Computed values

| compound | space group | case | method | remark | result | expt. |
|---|---|---|---|---|---|---|
| Al2Np | Fd-3m | - | HSE06 | - | density of states within about 0.4 eV of the Fermi level 0.438 states/eV per atom; spin polarisation near the Fermi level 10.72 %; largest spin moment on one atom 3.984 μB | ordered moment 1.52 μB (polycrystal, for Np, 237Np Mössbauer hyperfine field) |
| Mg3RuSc2 | P4/mmm | Mg-site Li (next to 12 Mg), 1 out of 27 | HSE06 | - | density of states within about 0.4 eV of the Fermi level 0.344 states/eV per atom | - |
| Ta2W3S8Se2 | P1 | Sb substituting for Ta (site 2 of 2), 1 in 4 | LDA | doubtful: the average over energy may be far from the value at the Fermi level itself, and can even change the other way | density of states within about 0.4 eV of the Fermi level 0.265 states/eV per atom | - |
| As3Sr5 | P63/mcm | As-site Si, 1 out of 12 | LDA | - | density of states within about 0.4 eV of the Fermi level 0.233 states/eV per atom | - |
| CGaTi6 | R-3 | - | HSE06 | - | density of states within about 0.4 eV of the Fermi level 0.565 states/eV per atom | - |
| gamma′-trinickel aluminide | - | Ni-site Nb, 1 out of 24 | HSE06 | - | density of states within about 0.4 eV of the Fermi level 0.306 states/eV per atom; spin polarisation near the Fermi level 1.89 %; net spin moment of the cell 8.307 μB; largest spin moment on one atom 0.743 μB | - |
| PtAgBi2 | P-3m1 | Mg substituting for Bi, 1 in 18 | r2SCAN | - | density of states within about 0.4 eV of the Fermi level 0.344 states/eV per atom | - |
| CrMo4 | I4/m | neutral Mo-on-Cr antisite defect, supercell size: 25 atoms | PBEsol | - | density of states within about 0.4 eV of the Fermi level 0.717 states/eV per atom | - |
| YPd5Al2 | Fmmm | Ni substituting for Al, 1 in 8 | PBEsol | - | density of states within about 0.4 eV of the Fermi level 0.402 states/eV per atom | - |
| AsSc5Te5 | C2/m | Sc-site Lu (site 3 of 3), 1 out of 20 | r2SCAN | - | density of states within about 0.4 eV of the Fermi level 0.388 states/eV per atom | - |
| Ir2Nb5Zr | P-4m2 | - | PBEsol | - | density of states within about 0.4 eV of the Fermi level 0.721 states/eV per atom | - |
| AgSiSr | P63/mmc | neutral C interstitial, supercell size: 24 atoms | vdW-DF3-opt2 | - | density of states within about 0.4 eV of the Fermi level 0.618 states/eV per atom | - |
| Cr8Co | C2/m | - | PBEsol | - | density of states within about 0.4 eV of the Fermi level 1.046 states/eV per atom; spin polarisation near the Fermi level 7.78 %; largest spin moment on one atom 1.253 μB | - |
| Fe6Ge6Mn | P6/mmm | - | LDA | - | density of states within about 0.4 eV of the Fermi level 1.163 states/eV per atom; spin polarisation near the Fermi level -31.59 %; largest spin moment on one atom 1.362 μB | - |
| GaPdRuZr | I-4m2 | neutral Ru-on-Ga antisite defect, supercell size: 32 atoms | HSE06 | - | density of states within about 0.4 eV of the Fermi level 0.298 states/eV per atom | - |
| Ba2SiSnZn2 | P-6m2 | Ba-site Eu, 1 out of 8 | HSE06 | - | density of states within about 0.4 eV of the Fermi level 0.249 states/eV per atom; spin polarisation near the Fermi level 7.52 %; net spin moment of the cell 7.074 μB; largest spin moment on one atom 7.000 μB | - |
| Al3Ru6Ta2Ti | P-3m1 | neutral Ta vacancy, supercell size: 36 atoms | PBEsol | - | density of states within about 0.4 eV of the Fermi level 0.654 states/eV per atom | - |
| Sc2PdGa3 | P63/mmc | neutral H interstitial, 36-atom cell | r2SCAN | - | density of states within about 0.4 eV of the Fermi level 0.683 states/eV per atom | - |
| Nb4AlC3 | P63/mmc | - | r2SCAN+SOC | - | density of states within about 0.4 eV of the Fermi level 0.307 states/eV per atom | - |
| CoHfNiZn | F-43m | - | LDA | - | density of states within about 0.4 eV of the Fermi level 0.707 states/eV per atom | - |
| InMg9Sn2 | P4/mmm | - | HSE06 | - | density of states within about 0.4 eV of the Fermi level 0.335 states/eV per atom | - |
| Ni3Si2Zn | P6/mmm | - | MGGAC | - | density of states within about 0.4 eV of the Fermi level 0.397 states/eV per atom | - |
| GaNi14V | P4/mmm | neutral Ni vacancy (site 5 of 5), supercell size: 32 atoms | PBEsol | - | density of states within about 0.4 eV of the Fermi level 1.396 states/eV per atom; spin polarisation near the Fermi level -34.04 %; net spin moment of the cell 8.703 μB; largest spin moment on one atom 0.675 μB | - |
| Ir3Ru | Pm-3m | neutral Ru vacancy, supercell size: 32 atoms | r2SCAN | - | density of states within about 0.4 eV of the Fermi level 0.849 states/eV per atom | - |